Simulation summary

Calculations on MoPt₂Zn (P4/mmm, tetragonal) with HSE06 hybrid DFT yield a calculated band gap Eg of 0.0 eV.
Calculations on Cu₃AgBr₄ (P-43m, cubic) with DFT (PBEsol) yield a calculated band gap Eg of 0.4 eV.
Calculations on VRu₂Zn (P4/mmm, tetragonal) (uniaxial strain ε = -1.5% along [110]) with HSE06 hybrid DFT yield a calculated band gap Eg of 0.0 eV.
Calculations on VSnO₄ (I4₁md, tetragonal) with HSEsol yield a calculated band gap Eg of 2.4 eV.
With HSE06 hybrid DFT, we obtain for Ti2Ta2Mn (Fmmm) a calculated band gap Eg of 0.0 eV.
Calculations on TaNb2AsP2 (Imm2) with DFT (PBEsol) yield a calculated band gap Eg of 0.0 eV.
With EV93, we obtain for CaZrPbO₅ (P-1, triclinic) a calculated band gap Eg of 1.9 eV.
With HSE06 hybrid DFT, we obtain for ordered WS₀.₅Se₁.₅ (P-3m1, trigonal) a calculated band gap Eg of 0.0 eV.
With HSE06 hybrid DFT, we obtain for Rb₄RuO₄ (C2/m, monoclinic) ([100]–[010] shear strain: +1.12%) a calculated band gap Eg of 2.0 eV.
With DD-r2SCANH, we obtain for ThTlInF₆ (P-6, hexagonal) a calculated band gap Eg of 4.4 eV.
Calculations on Ba₃Lu₄O₉ (R3, rhombohedral) (uniaxial strain ε = +1.5% along [1-100]) with r2SCAN meta-GGA yield a calculated band gap Eg of 3.9 eV. As measured, unstrained Ba3Lu4O9 (R3) has a band gap of 5.64 eV (powder, diffuse reflectance).
Calculations on Na₂H₂ClF₃ (Pm, monoclinic) with r2SCAN+rVV10 yield a calculated band gap Eg of 5.3 eV.